[EAM (force field)] Fe2Co2Pt5Au3 intermetallic (Cm): volume = 14 Å³/atom
[EAM (force field)] AuCu3 (I4/mmm), +4.5% uniaxial strain along [001]: volume = 13 Å³/atom; vs experimental value: unstrained AuCu3 (Pm-3m): volume = 13.08 Å³/atom (diffraction)
[PET-OMat-S (machine-learned potential)] CrRh5 intermetallic (P4/mmm), ε_[100] = -2.4%, uniaxial: volume = 13 Å³/atom
[r²SCAN] MoNi2Cu intermetallic (P4/mmm): volume = 12 Å³/atom